{"compound": "Mn3WP2As2", "space_group": "Pm", "system": "+2.4% biaxial strain in the (001) plane", "method": "r2SCAN", "electronic density of states near the Fermi level (within about 0.2 eV) [states/eV per atom]": 0.447, "spin polarization near the Fermi level [%]": 4.72, "largest local magnetic moment (spin contribution) [μB]": 2.673}
{"compound": "fluorite-type PtGa2", "space_group": "Fm-3m", "method": "revPBE", "electronic density of states near the Fermi level (within about 0.2 eV) [states/eV per atom]": 0.423, "avg. Fermi velocity vF [10⁵ m/s]": 9.688}
{"compound": "InSn", "space_group": "Cmme", "system": "at 0.5 GPa", "method": "r2SCAN", "electronic density of states near the Fermi level (within about 0.2 eV) [states/eV per atom]": 0.441, "avg. Fermi velocity vF [10⁵ m/s]": 11.08}
{"compound": "alpha-Sn", "method": "LDA", "remark": "doubtful", "electronic density of states near the Fermi level (within about 0.2 eV) [states/eV per atom]": 0.029}
{"compound": "fcc Co", "method": "PBE", "electronic density of states near the Fermi level (within about 0.2 eV) [states/eV per atom]": 1.166, "avg. Fermi velocity vF [10⁵ m/s]": 3.766, "spin polarization near the Fermi level [%]": -73.69, "Hill shear modulus [GPa]": 104.6, "VRH-averaged elastic modulus E [GPa]": 269.9, "second-order elastic constant C11 [GPa]": 298.0, "measured": "Young's modulus = 199.7 GPa (β (fcc), 298 K), C11 = 225 GPa (298 K); Co (P63/mmc): shear modulus = 74.82 GPa (polycrystal, 298 K)"}
{"compound": "Co3PdCu2", "space_group": "P3m1", "method": "r2SCAN", "electronic density of states near the Fermi level (within about 0.2 eV) [states/eV per atom]": 0.612, "spin polarization near the Fermi level [%]": -52.32, "largest local magnetic moment (spin contribution) [μB]": 1.988}
{"compound": "TaW₃Mo₂", "space_group": "Cm", "system": "-3% uniaxial strain along [010]", "method": "PBEsol", "electronic density of states near the Fermi level (within about 0.2 eV) [states/eV per atom]": 0.414, "strain-induced change in total energy [meV per atom]": 15.97, "σ (uniaxial, tension positive) [GPa]": -10.56}
{"compound": "WNi₂Al", "space_group": "Fm-3m", "method": "WC", "electronic density of states near the Fermi level (within about 0.2 eV) [states/eV per atom]": 0.650, "avg. Fermi velocity vF [10⁵ m/s]": 3.996}
{"compound": "SnNbGe₂", "space_group": "P-4m2", "method": "r2SCAN+SOC", "electronic density of states near the Fermi level (within about 0.2 eV) [states/eV per atom]": 0.752, "avg. Fermi velocity vF [10⁵ m/s]": 3.527}
{"compound": "AuAg₂Bi₂", "space_group": "Cmce", "system": "at 0.5 GPa", "method": "PBE", "electronic density of states near the Fermi level (within about 0.2 eV) [states/eV per atom]": 0.427}
{"compound": "hcp Cd", "space_group": "P63/mmc", "system": "-3% biaxial strain in the (10-10) plane", "method": "PBEsol", "electronic density of states near the Fermi level (within about 0.2 eV) [states/eV per atom]": 0.302, "avg. in-plane stress (+ = tension) [GPa]": -1.736}
{"compound": "RuIr", "space_group": "Pm-3m", "method": "r2SCAN+rVV10", "electronic density of states near the Fermi level (within about 0.2 eV) [states/eV per atom]": 1.136, "avg. Fermi velocity vF [10⁵ m/s]": 5.867, "spin polarization near the Fermi level [%]": -26.31, "largest local magnetic moment (spin contribution) [μB]": 1.367}
{"compound": "In2AlAsSb2", "space_group": "P3m1", "system": "on the lattice of Ga2AlAsSb2", "method": "PBE", "electronic density of states near the Fermi level (within about 0.2 eV) [states/eV per atom]": 0.039}
{"compound": "TiVC₂", "space_group": "R-3m", "system": "+3.38% shear strain between [1-100] and [0001]", "method": "MS2", "electronic density of states near the Fermi level (within about 0.2 eV) [states/eV per atom]": 0.408, "avg. Fermi velocity vF [10⁵ m/s]": 4.230}
{"compound": "HfPt₂CoSi₄", "space_group": "Pm", "method": "LAK", "electronic density of states near the Fermi level (within about 0.2 eV) [states/eV per atom]": 0.287}
{"compound": "PtCuAl₂", "space_group": "P-3m1", "method": "PBEsol", "electronic density of states near the Fermi level (within about 0.2 eV) [states/eV per atom]": 0.403, "avg. Fermi velocity vF [10⁵ m/s]": 8.625}